First-principles data

In the lab, CoBr2 (P-3m1) shows a = 3.728 Å (CdI2 type). revPBE+D3 predicts that CoBr2 (P-3m1) (remark: D3 may have made this false) has a cell length a of 3.690 angstrom and a unit cell dimension c of 5.925 angstrom. When Cs2SO4 (Pnma) is measured, a = 8.218, b = 6.244, c = 10.916 Å (diffraction, on the paper's own axes). PBEsol predicts that Cs2SO4 (Pnma) has a cell length a of 8.234 angstrom, a cell length b of 6.200 angstrom and a unit cell dimension c of 10.876 angstrom. Measurements on KOH (P21/c) find a = 5.947 Å (77 K, neutron powder diffraction, on the paper's own axes). B3LYP predicts that KOH (P21/c) has a cell length a of 6.064 angstrom, a cell length b of 3.990 angstrom, a unit cell dimension c of 8.056 angstrom and a crystallographic angle β of 114.46 deg. When VOCl (Pmmn) is measured, a = 3.3, b = 3.78, c = 7.91 Å (diffraction, on the paper's own axes). HSE06+D3 gives VOCl (Pmmn) a cell length a of 3.271 angstrom, a cell length b of 3.733 angstrom and a unit cell dimension c of 7.804 angstrom. In experiments on Co3O4 (Fd-3m), a = 8.11 Å (spinel). vdW-DF-cx gives spinel Co3O4 a cell length a of 8.013 angstrom. Measurements on Bi2WO6 (Pca21) find a = 5.434, b = 16.432, c = 5.456 Å (296 K, diffraction, on the paper's own axes). vdW-DF-cx predicts that russellite Bi2WO6 has a cell length a of 5.433 angstrom, a cell length b of 16.433 angstrom and a unit cell dimension c of 5.419 angstrom. When MnSi (P213) is measured, a = 4.557 Å (cubic). HSE06 predicts that B20 MnSi (P213) has a cell length a of 4.743 angstrom. In experiments on GdAs (Fm-3m), a = 5.86 Å (NaCl structure). PBEsol gives rock-salt GdAs a cell length a of 5.802 angstrom. Experimentally, AgTaO3 (R3c) has a = 5.528, c = 13.716 Å (diffraction). BEEF-vdW gives rhombohedral AgTaO3 (R3c) a cell length a of 5.608 angstrom and a unit cell dimension c of 13.932 angstrom. As measured, MoSi2 (I4/mmm) has a = 3.202 Å (C11b). SCAN predicts that alpha-MoSi2 (I4/mmm) has a cell length a of 3.191 angstrom and a unit cell dimension c of 7.833 angstrom. When Ag8SiS6 (Pna21) is measured, a = 15.058, b = 7.436, c = 10.541 Å (298 K, powder XRD, on the paper's own axes). revPBE predicts that orthorhombic Ag8SiS6 (remark: it relaxed far from the starting structure) has a cell length a of 15.340 angstrom, a cell length b of 7.736 angstrom and a unit cell dimension c of 10.898 angstrom. Experiment gives YAu (Pm-3m) a = 3.559 Å (diffraction). PBE+D3 predicts that CsCl-type YAu has a cell length a of 3.559 angstrom. In experiments on AlCl3 (C2/m), a = 5.914, b = 10.234, c = 6.148 Å (diffraction structure refinement, on the paper's own axes). HSE06+D3 predicts that AlCl3 (C2/m) has a cell length a of 5.890 angstrom, a cell length b of 10.192 angstrom, a unit cell dimension c of 6.094 angstrom and a crystallographic angle β of 108.37 deg. In the lab, La2O2(SO4) (C2/c) shows a = 14.349, b = 4.285, c = 8.386 Å (powder, neutron and X-ray diffraction, on the paper's own axes). r²SCAN+D3 gives La2O2(SO4) (C2/c) a cell length a of 14.362 angstrom, a cell length b of 4.273 angstrom, a unit cell dimension c of 8.356 angstrom and a crystallographic angle β of 107.02 deg. As measured, CuSe3Br (Pmna) has a = 14.363, b = 4.488, c = 7.696 Å (diffraction, on the paper's own axes). PBE gives CuSe3Br (Pmna) a cell length a of 14.487 angstrom, a cell length b of 5.137 angstrom and a unit cell dimension c of 7.528 angstrom. In experiments on K2AgVS4 (Fddd), a = 5.807, b = 12.939, c = 22.296 Å (diffraction, on the paper's own axes). AM05 predicts that K2AgVS4 (Fddd) has a cell length a of 5.705 angstrom, a cell length b of 13.131 angstrom and a unit cell dimension c of 22.586 angstrom.